Computed values

HSE06+D3 run on C4H8N2O3 (P21), at 3 GPa finished: volume = 7.2 Å³ per atom [measured: C4H8N2O3 (P21) at ambient pressure: volume = 8.03 Å³/atom (90 K, diffraction)]
r²SCAN run on PbCdSTe (R3m), under 0.5 GPa pressure finished: calculated band gap = 0.40 eV
HSE06+D3(BJ) run on ZrTaSe₄ (P3̄m1) (remark: doubtful: it includes the strain energy of another functional's geometry) finished: energy of formation = -1.17 eV per atom
PET-OMat-S (machine-learned potential) run on SrZrSO₆ (P312) (remark: without LO-TO splitting) finished: top optical phonon = 722 cm⁻¹